Computed values

## AlAs<sub>2</sub>Ga<sub>3</sub>P<sub>2</sub> (Fmm2), ε<sub>biax</sub> = +1% in the (100) plane
HSE06 results
lattice constant a: 7.832 Å
lattice constant b: 7.951 Å
lattice constant c: 11.25 Å
density: 4.247 g/cm³
mean distance to the nearest neighbour: 2.406 Å
shortest distance from P to its first shell of neighbours: 2.391 Å

## Co<sub>2</sub>CuSn<sub>4</sub> (C2/m)
HSE06 results
calculated band gap: 0.00 eV

## MgMnNb<sub>6</sub> (Pm-3), uniaxially strained by -2.4% along [111], zero transverse strain
r²SCAN results
density of states within about 0.2 eV of the Fermi level: 0.672 states/eV per atom
energy relative to the unstrained cell: 6.481 meV/atom
uniaxial stress, positive in tension: -5.231 GPa

## Ti3VSe3Te5 (P3m1)
r2SCAN+rVV10 results
formation energy: -0.80 eV/atom

## As<sub>2</sub>BaO<sub>8</sub>Ti (P-3), (0001) biaxial strain, ε<sub>∥</sub> = +4.5%, ε<sub>⊥</sub> = 0
r²SCAN results
energy relative to the unstrained cell: 14.68 meV/atom
mean in-plane stress, positive in tension: 3.654 GPa

## Rb2NbSeCl5 (I4mm)
LDA results
remark: doubtful
hole mass (harmonic mean over directions): 1.545 m_e

## BCdLiN<sub>2</sub> (I-4m2)
AFQMC results
cohesive energy: 4.184 eV/atom

## SrC4O4 (I41/amd)
MS0 results
remark: doubtful
hole mass (harmonic mean over directions): 3.662 m_e

## C<sub>14</sub>H<sub>14</sub>N<sub>4</sub>O<sub>6</sub> (P-1)
rVV10 results
remark: doubtful: the cell isn't fully relaxed
volume: 8.8 Å³/atom
experiment: volume = 9.12 Å³/atom (100 K, diffraction)

## Mg<sub>5</sub>NiPd<sub>4</sub> (P4/mmm)
HSE06 results
calculated band gap: 0.00 eV

## O<sub>49</sub>W<sub>18</sub> (P2/m), ε<sub>biax</sub> = +1.5% in the (001) plane
GGA-PBEsol results
volume: 13.4 Å³/atom
experiment: unstrained O49W18 (P2/m): volume = 13.16 Å³/atom (diffraction)

## F<sub>6</sub>HgPt (R-3)
DD-RSH-CAM results
calculated band gap: 6.12 eV

## Mg2Sb2O7 (C2/m)
GGA-PBEsol results
transverse speed of sound in a polycrystal: 2.879 km/s
elastic Debye temperature: 400.6 K

## B<sub>4</sub>In<sub>2</sub>PSb<sub>5</sub> (P3m1), ε<sub>biax</sub> = -0.75% in the (0001) plane
HSE06 results
calculated band gap: 0.00 eV

## GeNi<sub>2</sub>Si (Pmc2<sub>1</sub>)
r²SCAN results
lattice constant a: 3.373 Å
lattice constant b: 5.706 Å
lattice constant c: 5.234 Å
density: 7.190 g/cm³
mean distance to the nearest neighbour: 2.292 Å

## Ba<sub>2</sub>O<sub>6</sub>ScTa (P4/mmm), uniaxially strained by -1% along [001]
GGA-PBEsol results
lowest optical phonon at the zone centre (negative if imaginary): -70.54 cm⁻¹

## TiMoCo3Pt3 (P-4m2), -1.5% biaxial strain in the (001) plane
PET-OMat-S (machine-learned potential) results
volume: 13.6 Å³/atom

## Co<sub>4</sub>MgS<sub>8</sub>Zn (F-43m)
HSE06 results
calculated band gap: 1.79 eV

## Cd<sub>3</sub>HgS<sub>3</sub>Te (R3m)
SOGGA results
bulk modulus: 56 GPa

## TaNiGa2 (P4/mmm)
AM05 results
remark: doubtful
mean Fermi velocity: 4.288 10⁵ m/s

## InGa6P4Sb3 (Cm)
r2SCAN+D4 results
median energy of the optical transitions: 3.825 eV

## GeMn<sub>3</sub>Ta<sub>2</sub> (R-3m), 120° magnetic order
AM05 results
density of states within about 0.2 eV of the Fermi level: 1.442 states/eV per atom
largest spin moment on one atom: 0.822 μB
energy relative to the parallel start: 54.07 meV per Mn atom

## PdTe (F-43m)
MS2 results
formation energy: -0.12 eV/atom
experiment: PdTe (kotulskite, P63/mmc): formation enthalpy = -37.7 kJ/mol (298.15 K)

## CTe<sub>2</sub> (Pnma)
HSE06+D3 results
remark: doubtful: two programs disagree under rVV10
lattice constant a: 9.362 Å

## Cd<sub>3</sub>MgO<sub>4</sub> (Pmmm), ε<sub>biax</sub> = +1.5% in the (001) plane
r²SCAN results
energy relative to the unstrained cell: 3.858 meV/atom
mean in-plane stress, positive in tension: 3.476 GPa

## HfNi7 (P-6m2)
r²SCAN results
density of states within about 0.2 eV of the Fermi level: 1.332 states/eV per atom
spin polarisation near the Fermi level: -72.00 %
largest spin moment on one atom: 0.684 μB

## Na6CrFeSi2C2O14 (Pm), +1.5% shear strain between [010] and [100]
r²SCAN results
remark: not the ground state
largest spin moment on one atom: 4.011 μB
energy relative to the unstrained cell: 0.279 meV/atom
shear stress: 0.520 GPa

## ClLi<sub>6</sub>O<sub>5</sub>P (F-43m)
LAK results
volume: 10.7 Å³/atom

## Cu<sub>3</sub>O<sub>4</sub>P (P-3m1)
r2SCAN+D3(BJ) results
volume: 11.0 Å³/atom

## Al1 N1 Se2 Zn2 (Cmc2_1, #36)
GGA-PBEsol results
bulk modulus: 94 GPa

## O<sub>4</sub>SiZr (R-3m)
GGA-PBEsol results
formation energy: -2.52 eV/atom
experiment: O4SiZr (zircon, I41/amd): formation enthalpy = -2033.4 kJ/mol, or -3.5125 eV/atom

## C40 Al<sub>2</sub>W
r2SCAN+SOC results
density of states within about 0.2 eV of the Fermi level: 0.628 states/eV per atom